Simulation summary

Calculations on tetragonal Cs<sub>4</sub>SnTe<sub>4</sub> (I-42m, #121) with the RPA on the volume (on r²SCAN's orbitals) yield a volume in the random-phase approximation of 49.61 Å³ per atom.
With the RPA on the volume (on r²SCAN's orbitals), we obtain for monoclinic BeB<sub>4</sub>O<sub>6</sub>(OH)<sub>2</sub> (P2<sub>1</sub>, #4) a volume in the random-phase approximation of 6.88 Å³ per atom.
With the RPA on the volume (on r²SCAN's orbitals), we obtain for rock-salt CsH (Fm-3m) a volume in the random-phase approximation of 31.59 Å³ per atom. In experiments on it, the volume is 32.40 Å³/atom (diffraction).
With the RPA on the volume (on r²SCAN's orbitals), we obtain for monoclinic Mn<sub>3</sub>FeB<sub>16</sub> (P2/m, #10) a volume in the random-phase approximation of 7.27 Å³ per atom.
With the RPA on the volume (on r²SCAN's orbitals), we obtain for rhombohedral BiInO<sub>3</sub> (R3c, #161) a volume in the random-phase approximation of 14.37 Å³ per atom. In the lab, BiInO3 (Pna21) shows a volume of 13.99 Å³/atom (diffraction).
Calculations on rhombohedral Rb<sub>3</sub>TlI<sub>4</sub> (R-3m, #166) with the RPA on the volume (on r²SCAN's orbitals) yield a volume in the random-phase approximation of 47.07 Å³ per atom.
Calculations on cubic Cs<sub>4</sub>AgI<sub>3</sub> (Im-3m, #229) with the RPA on the volume (on r²SCAN's orbitals) yield a volume in the random-phase approximation of 46.16 Å³ per atom.
Calculations on monoclinic ordered Mg<sub>0.4</sub>Cd<sub>0.6</sub>S (C2, #5) with the RPA on the volume (on r²SCAN's orbitals) yield a volume in the random-phase approximation of 23.84 Å³ per atom.
Calculations on α-Na2PtO3 (C2/c) with the RPA on the volume (on PBEsol's orbitals) yield a volume in the random-phase approximation of 11.31 Å³ per atom. In the lab, it shows a volume of 11.23 Å³/atom (diffraction).
With the RPA on the volume (on r²SCAN's orbitals), we obtain for MgCN2 (P63/mmc) a volume in the random-phase approximation of 10.84 Å³ per atom.
With the RPA on the volume (on r²SCAN's orbitals), we obtain for orthorhombic AlO(OH) (Pca2<sub>1</sub>, #29) a volume in the random-phase approximation of 7.19 Å³ per atom. Measurements on AlO(OH) (Pnma) find a volume of 7.37 Å³/atom (diffraction).
With the RPA on the volume (on r²SCAN's orbitals), we obtain for Na2FeOsO6 (P21/c) a volume in the random-phase approximation of 10.98 Å³ per atom.